DFT results

formula & space group & case & experiment & theory & remark & result \\
\hline
Na3Sn2ClF6 & R-3c & on the r2SCAN structure & - & TASK & - & computed least direct gap 5.01 eV \\
Fe2MnSi & Fm-3m & - & - & OFR2 & - & formation energy -0.34 eV/atom \\
SrZrO3 & Pnma & - & a = 5.804, b = 8.213, c = 5.808 Å (powder X-ray diffraction, on the paper's own axes) & r2SCAN+D3 & - & lattice constant a 5.823 Å; lattice constant b 8.185 Å; lattice constant c 5.777 Å \\
rock-salt KCl & Fm-3m & - & zone-centre TO phonon = 141 cm⁻¹ & PET-OMAD, harmonic, on a structure that the potential relaxed and DFT didn't & - & TO phonon at Γ 136 cm⁻¹ \\
cubic strontium dinitrate & Pa$\bar{3}$, No. 205 & - & volume = 13.09 Å³/atom (diffraction) & PBEsol & - & volume 12.9 Å³/atom \\
rock-salt YbS & Fm-3m & - & zone-centre LO phonon = 276 cm⁻¹ (77 K, IR) & r2SCAN+D3 & the same as its TO mode, since it is a metal in this method & LO phonon at Γ 237 cm⁻¹ \\
YAuGe & P63mc & - & a = 4.406, c = 7.301 Å (single crystal, 295 K, single-crystal X-ray diffraction) & PBE0 & - & lattice constant a 4.440 Å; lattice constant c 7.301 Å \\
chalcopyrite cadmium tin diarsenide & - & - & a = 6.094, c = 11.918 Å (chalcopyrite, x-ray diffraction) & PBEsol & - & lattice constant a 6.107 Å; lattice constant c 11.996 Å \\
Na2ZnGe2S6 & Cc & on the r2SCAN structure & band gap = 3.25 eV & DD-RSH-CAM with spin-orbit coupling & - & computed band gap 4.47 eV \\
monoclinic SnTl$_{2}$S$_{3}$ & C2/m, No. 12 & - & volume = 27.15 Å³/atom (diffraction) & r2SCAN+D4 & - & volume 27.9 Å³/atom \\
orthorhombic monocalcium gallate & Pna2$_{1}$, No. 33 & - & - & PBE+D3 & - & formation energy -2.28 eV/atom \\
zinc-blende CdS & F-43m & - & CdS (P63mc): cohesive energy = 2.84 eV per atom (heats of formation) & r2SCAN & - & cohesive energy 2.82 eV per atom \\
blue bronze Mo$_{10}$K$_{3}$O$_{30}$ & - & - & - & PBEsol & - & formation energy -2.05 eV/atom \\
ilmenite nickel titanium trioxide & R$\bar{3}$, No. 148 & - & highest zone-centre phonon = 705 cm⁻¹ (powder, Raman spectroscopy) & HSEsol & without LO-TO splitting & highest zone-center phonon frequency 735 cm-1 \\
orthorhombic RhCeAs & Pnma, No. 62 & - & volume = 19.92 Å³/atom (diffraction) & HSEsol & - & volume 20.6 Å³/atom \\
rocksalt europium monoselenide & - & - & volume = 29.66 Å³/atom (diffraction) & PBEsol, at 300 K with vibrations, on the crystal relaxed again in that & - & volume 27.0 Å³/atom \\
Heusler MnRu$_{2}$Si & Fm$\bar{3}$m, No. 225 & - & - & OFR2 & - & volume 12.6 Å³/atom \\
monoclinic potassium lead chloride & P2$_{1}$/c, No. 14 & - & shear modulus = 14.3 GPa (monoclinic, G66 component), Young's modulus = 24.9 GPa (E2, approximate) & LDA & - & isotropic shear modulus 13.6 GPa; isotropic Young's modulus 35.8 GPa; isotropic Poisson's ratio 0.316; elastic constant C11 53.7 GPa; elastic constant C12 28.1 GPa; elastic constant C13 26.9 GPa \\
tetragonal Cr$_{5}$Ge$_{3}$ & I4/mcm, No. 140 & - & a = 9.427, c = 4.786 Å (D8m) & BEEF-vdW & - & lattice constant a 9.463 Å; lattice constant c 4.790 Å \\
hexagonal erbium disilicide & P6/mmm, No. 191 & - & a = 3.78 Å (hexagonal) & PBE & - & lattice constant a 4.095 Å; lattice constant c 3.873 Å \\
layered LiCoO2 & R-3m & - & - & PBE & - & elastic constant C33 217 GPa; elastic constant C44 51.8 GPa; elastic constant C66 122 GPa \\
orthorhombic GaTb$_{4}$SbS$_{9}$ & Aea2, No. 41 & - & band gap = 2.44 eV (orthorhombic) & MS2 & 4f levels left out & computed band gap 2.50 eV \\
rocksalt europium monotelluride & - & - & volume = 35.68 Å³/atom (diffraction) & vdW-DF-cx & - & volume 33.0 Å³/atom \\
kamiokite (Mo$_{3}$Fe$_{2}$O$_{8}$) & - & - & volume = 11.20 Å³/atom (diffraction) & PBEsol & - & volume 10.8 Å³/atom \\